First-principles data

crystal	space group	system	method	remark	result	observed
AgInTe2	Pna2_1	-	r²SCAN	-	formation energy -0.37 eV/atom	AgInTe2 (I-42d): formation enthalpy -115 kJ/mol (at 298 K, by electromotive force measurements)
Ti2RuNiBi2	I-42d	on the lattice of Zr2RuNiBi2	LC-ωPBE	-	bulk modulus 105 GPa	-
Pd2AgGe	P4/mmm	-	MACE-MPA-0 (machine-learned potential)	-	formation energy -0.23 eV/atom	-
Be2Mg3Se2Te3	R3m	-	SCAN	-	electron effective mass 0.25 m_e	-
ZnTiCl6	Fm-3m	-	r²SCAN	without LO-TO splitting	highest zone-center phonon 374 cm-1	-
NbMo2S4	C2/m	-	RPA@PBEsol	doubtful: it includes the strain energy of another functional's geometry	formation energy -0.94 eV/atom	-
Li2BiSbS2Cl4	Amm2	-	r2SCAN+D3(BJ)	-	median energy of the optical transitions 5.594 eV	-
Mn2Ga5	P4/mbm	-4.5% biaxial strain in the (001) plane	HSE	-	density of states within about 0.4 eV of the Fermi level 0.297 states/eV per atom; spin polarisation near the Fermi level -14.52 %; largest spin moment on one atom 3.447 μB	unstrained Mn2Ga5 (P4/mbm): ordered moment 1.777 μB (for Mn, neutron diffraction)